| formula | symmetry | case | functional | calculated widest gap in the density of states around E_F [eV] | calculated ε(lowest unoccupied) − ε(highest occupied) [eV] | expt. |
|---|---|---|---|---|---|---|
| alpha-GeS | - | - | sX-LDA | 1.339 | 1.339 | band gap 1.65 eV |
| Ca1 Mo1 O6 Sr2 | P2_1/c, No. 14 | vanadium incorporated on the molybdenum sublattice, substitution level 1/4 | DFT-r2SCAN | 2.222 | 0.199 | undoped Ca1 Mo1 O6 Sr2 (P21/c): band gap 2.7 eV (powder, diffuse reflectance) |